First-principles data

- rhombohedral RbRhS₂ [R3̄m]: HSE06 hybrid DFT theoretical smallest direct gap 2.421 eV
- h-boron nitride: HSE06 hybrid DFT theoretical smallest direct gap 4.817 eV; vs expt.: BN (hexagonal (layered), P63/mmc): smallest direct gap = 6.42 eV (film, 300 K, photocurrent excitation spectroscopy)
- trigonal ordered In₀.₁₂₅Ga₀.₈₇₅Se₀.₈₇₅S₀.₁₂₅ [P3m1], +3% equibiaxial strain in (0001): r²SCAN+D3(BJ) theoretical smallest direct gap 0.686 eV
- trigonal Cu₂GeS₄Sr [P3₂21]: DFT (PBEsol) theoretical smallest direct gap 1.145 eV
- Sr3PbHf2O9 [P-3m1]: HSEsol theoretical smallest direct gap 4.897 eV, median energy of the optical transitions 9.568 eV
- monoclinic S₃Se₅Sn₃Zr [Cm]: r²SCAN+D3(BJ) theoretical smallest direct gap 0.848 eV
- Li2HgGeS2Se2 [Fmm2]: DFT-LDA theoretical smallest direct gap 1.054 eV
- monoclinic C₆N₆S₃ [P2₁/m]: rVV10 theoretical smallest direct gap 1.165 eV